DFT results

| Compound | Space group | Case | Functional | Remark | Result | expt. |
|---|---|---|---|---|---|---|
| Mg4SeTe3 | Cm | neutral Se vacancy, 32-atom cell, from the pure elements | PBE | - | defect formation energy 4.11 eV | - |
| TaNbCN | No. 156 | fluorine on the nitrogen site, with 11.1% fluorine and -2.4% equibiaxial strain parallel to (0001) in the ordered crystal's frame | PBE | - | density of states within about 0.4 eV of the Fermi level 0.507 states/eV per atom | - |
| zinc-blende cadmium telluride | - | - | PBE+D4 | - | longitudinal speed of sound in a polycrystal 3.151 km/s; transverse speed of sound in a polycrystal 1.486 km/s; elastic Debye temperature 152.0 K | longitudinal speed of sound 3.35 km/s (zincblende), transverse speed of sound 1.7 km/s (zincblende, 300 K), Debye temperature 158 K |
| ordered Hf0.75Ti0.25O2 | No. 215 | - | GLLB-SC | - | calculated band gap 5.64 eV | - |
| monoclinic zirconia | No. 14 | - | HSE06@PBE | - | calculated widest gap near the Fermi level 5.560 eV; calculated gap between filled and empty levels 5.560 eV | band gap 5.5 eV |
| CoPtSi4 | No. 166 | - | PBEsol | - | density of states within about 0.4 eV of the Fermi level 0.207 states/eV per atom | - |
| MgPb(100) surface | No. 51 | 13.3 Å thin film | PBE+D3(BJ) | doubtful: it includes the strain energy of another functional's geometry | surface energy 0.60 J/m2 | - |
| TaW(010) surface | No. 10 | 6.8 Å thin film | PBEsol | - | surface energy 3.18 J/m2 | - |
| CoFe | P-6m2 | (11-20) surface, 7.5 Å film | PBE | - | surface energy 2.01 J/m2 | - |
| tiemannite (mercury selenide) | - | (110) surface plane, 17.4 Å thin film | r²SCAN+rVV10 | - | ionization energy 5.48 eV | HgSe (F-43m): ionisation energy 5.8 eV (photoelectric threshold) |
| CuHf2Sb3 | P-4m2 | - | PBE | - | lattice constant a 3.919 Å; lattice constant c 8.575 Å | a = 3.922, c = 8.595 Å (diffraction) |
| WMoS3Se | No. 8 | sheet, 1L nanosheet | PBE | doubtful: it includes the strain energy of another functional's geometry | energy of formation -0.83 eV/atom | - |
| ScInGa2O6 | No. 146 | - | PBEsol | - | volume 10.8 Å³/atom | - |
| Li5TlIn(11-20) surface | No. 160 | 9.1 Å thin film | r2SCAN | doubtful: it includes the strain energy of another functional's geometry | surface energy 0.66 J/m2 | - |
| Na2SiO3 | Cmc21 | Zn substituting for Na, 25% Zn | r2SCAN | - | calculated widest gap near the Fermi level 2.912 eV; calculated gap between filled and empty levels 0.000 eV | - |
| Sc2CuGeN4 | P-6m2 | (11-20) surface, 6.8 Å film | PBEsol | - | electron affinity 3.78 eV | - |